Simulation summary

compound & symmetry & case & functional & result & experiment \\
\hline
La1 Na1 O2 & R-3m & - & DFT (PBEsol) & elastic constant C33 76.70 GPa; elastic constant C44 24.06 GPa; Poisson's ratio (Hill average) 0.282; longitudinal speed of sound in a polycrystal 4.803 km/s; transverse speed of sound in a polycrystal 2.648 km/s; elastic Debye temperature 349.5 K & - \\
MgZnO2 & P3m1 & - & DFT (PBEsol) & elastic constant C33 175.0 GPa; elastic constant C44 43.00 GPa; Poisson's ratio (Hill average) 0.353; longitudinal speed of sound in a polycrystal 6.689 km/s; transverse speed of sound in a polycrystal 3.189 km/s; elastic Debye temperature 468.3 K & - \\
Hf1 Ni2 Si2 & I4/mmm & - & DFT (PBEsol) & elastic constant C33 298.2 GPa; elastic constant C44 99.34 GPa; Poisson's ratio (Hill average) 0.310; longitudinal speed of sound in a polycrystal 5.842 km/s; transverse speed of sound in a polycrystal 3.063 km/s; elastic Debye temperature 431.2 K & - \\
Ga1 N2 Sc1 & R-3m & +0.5% (0001) biaxial strain & DFT (PBEsol) & elastic constant C33 417.5 GPa; elastic constant C44 83.50 GPa; energy relative to the unstrained cell 0.775 meV/atom; mean in-plane stress, positive in tension 2.529 GPa; Poisson's ratio (Hill average) 0.294; longitudinal speed of sound in a polycrystal 7.783 km/s & - \\
Al1 Ga1 P2 & P3m1 & - & DFT (PBEsol) & elastic constant C33 180.5 GPa; elastic constant C44 38.50 GPa; Poisson's ratio (Hill average) 0.265; Vickers hardness (empirical estimate) 7.212 GPa; longitudinal speed of sound in a polycrystal 6.782 km/s; transverse speed of sound in a polycrystal 3.836 km/s & - \\
wurtzite AlN & - & at a pressure of 5 GPa & DFT (PBEsol) & elastic constant C33 369.9 GPa; elastic constant C44 113.0 GPa; Poisson's ratio (Hill average) 0.270; longitudinal speed of sound in a polycrystal 10.70 km/s; transverse speed of sound in a polycrystal 6.002 km/s; elastic Debye temperature 916.5 K & AlN (P63mc) at ambient pressure: C33 389 GPa, Poisson's ratio 0.238 (ceramic), longitudinal speed of sound 10.45 km/s (ceramic, sintered, 1-2% porosity, typical value), transverse speed of sound 6360 m/s, Debye temperature 1150 K (298 K); AlN (hexagonal, P63mc) at ambient pressure: C44 118 GPa (single crystal, 298 K) \\
Al3 B8 Hf1 & P6/mmm & - & DFT (PBEsol) & elastic constant C33 403.6 GPa; elastic constant C44 71.72 GPa; highest zone-centre vibration of the computed cell 963.0 cm⁻¹; energy of mixing from HfB2 and AlB2 in the P6/mmm structure 81.71 meV/atom; Poisson's ratio (Hill average) 0.258; longitudinal speed of sound in a polycrystal 8.261 km/s & - \\
Hf1 N4 Ti1 Zr2 & P4/mmm & - & DFT (PBEsol) & elastic constant C33 616.4 GPa; elastic constant C44 129.3 GPa; Poisson's ratio (Hill average) 0.245; longitudinal speed of sound in a polycrystal 7.636 km/s; transverse speed of sound in a polycrystal 4.439 km/s; elastic Debye temperature 656.0 K & - \\
K1 O2 Sc1 & R-3m & - & DFT (PBEsol) & elastic constant C33 205.2 GPa; elastic constant C44 48.69 GPa; Poisson's ratio (Hill average) 0.239; longitudinal speed of sound in a polycrystal 7.427 km/s; transverse speed of sound in a polycrystal 4.349 km/s; elastic Debye temperature 602.9 K & - \\
In1 Li1 Se2 & R-3m & - & DFT (PBE) & elastic constant C33 62.56 GPa; elastic constant C44 24.23 GPa; Poisson's ratio (Hill average) 0.216; longitudinal speed of sound in a polycrystal 3.929 km/s; transverse speed of sound in a polycrystal 2.365 km/s; elastic Debye temperature 276.2 K & In1 Li1 Se2 (Pna21): Debye temperature 265 K (calorimetric, adiabatic microcalorimetry from 2 K) \\
alpha-La & - & - & DFT (PBEsol) & elastic constant C33 63.03 GPa; elastic constant C44 15.45 GPa; Poisson's ratio (Hill average) 0.221; longitudinal speed of sound in a polycrystal 2.794 km/s; transverse speed of sound in a polycrystal 1.672 km/s; elastic Debye temperature 169.4 K & Poisson's ratio 0.28 (polycrystal, 295 K), longitudinal speed of sound 2770 m/s (hexagonal, 293 K), transverse speed of sound 1540 m/s (α), Debye temperature 142 K (dhcp) \\
AuCuAl2 & P3m1 & - & DFT (PBEsol) & elastic constant C33 221.1 GPa; elastic constant C44 34.98 GPa; Drude plasma energy (mean over directions) 6.811 eV; Drude plasma energy (in the basal plane) 6.858 eV; Drude plasma energy (along c) 6.714 eV; resistivity times mean free path, ρλ (mean over directions) 10.65 10⁻¹⁶ Ω m² & - \\